HfZr$_2$ [P6/mmm, #191] | LDA (VWN) | density of states within about 0.2 eV of the Fermi level: 0.812 states/eV per atom | mean Fermi velocity: 3.548 10⁵ m/s
LuScIn2N4 [Cmmm] | DFT-PBEsol (remark: without LO-TO splitting) | highest zone-center phonon frequency: 581 cm-1
ZnGeAs2 [R3m] | DFT (r2SCAN) | density: 5.250 g/cm³ | mean distance to the nearest neighbour: 2.421 Å | lattice constant a: 4.019 Å | lattice constant c: 19.52 Å | shortest distance from Zn to another atom: 2.388 Å; vs experimental value: ZnGeAs2 (I-42d): density = 5.26 g/cm³ (298 K, pycnometry)
CdAl4As4S [R3m], +1% biaxial strain in the (10-10) plane, other dimensions held | SevenNet-l3i5 (machine-learned potential) | energy relative to the unstrained cell: 2.143 meV/atom | mean in-plane stress, positive in tension: 1.402 GPa
Ba$_2$Pd [I4/mmm, #139] | hybrid DFT (HSE06) | elastic constant C44: 2.84 GPa | Poisson's ratio (Hill average): 0.358 | longitudinal speed of sound in a polycrystal: 2.203 km/s | transverse speed of sound in a polycrystal: 1.036 km/s | elastic Debye temperature: 100.8 K
Rb2AlF6 [P-3m1] | hybrid DFT (HSE06) (remark: without LO-TO splitting) | highest zone-center phonon frequency: 558 cm-1
Ba$_2$RhPd [R3m, #160] | SCAN+rVV10 | volume: 36.6 Å³/atom
InSn3 [I4/mmm] | DFT-PBEsol | formation energy: -0.01 eV/atom
CsBrF [I4/mmm, #139] | DFT (r2SCAN) | formation energy: -2.04 eV/atom
Zr$_2$IClBr$_4$ [Pm, #6] | rVV10 | lowest optical phonon at the zone centre (negative if imaginary): 47.47 cm⁻¹
Rh$_2$CuAl [P4/mmm, #123], on the lattice of Ni2CuAl | DFT (r2SCAN) | resistivity times mean free path, ρλ (in the basal plane): 5.855 10⁻¹⁶ Ω m² | resistivity times mean free path, ρλ (along c): 6.349 10⁻¹⁶ Ω m²
Cs$_2$PoI$_6$ [I4/m, #87] | DFT (r2SCAN) | volume: 48.1 Å³/atom; vs experimental value: Cs2PoI6 (Fm-3m): volume = 45.52 Å³/atom (diffraction)
TeO$_3$ [R$\bar{3}$c, #167], +0.8% biaxial strain in the (10-10) plane | rMS-RPBEl | volume: 12.3 Å³/atom; vs experimental value: unstrained TeO3 (R-3c): volume = 11.27 Å³/atom (diffraction)
zinc-blende InP [F$\bar{4}$3m, #216], +1.2% shear strain between [110] and [001] | GFN1-xTB (tight binding) | energy relative to the unstrained cell: 0.397 meV/atom | shear stress: 0.403 GPa
Cs$_5$AgCl$_4$ [I4/mmm, #139], -0.8% uniaxial strain along [001] | DFT (r2SCAN) | volume: 44.6 Å³/atom
CaCdGe [P4/nmm], on the lattice of CaMgGe | WC | density of states within about 0.2 eV of the Fermi level: 0.216 states/eV per atom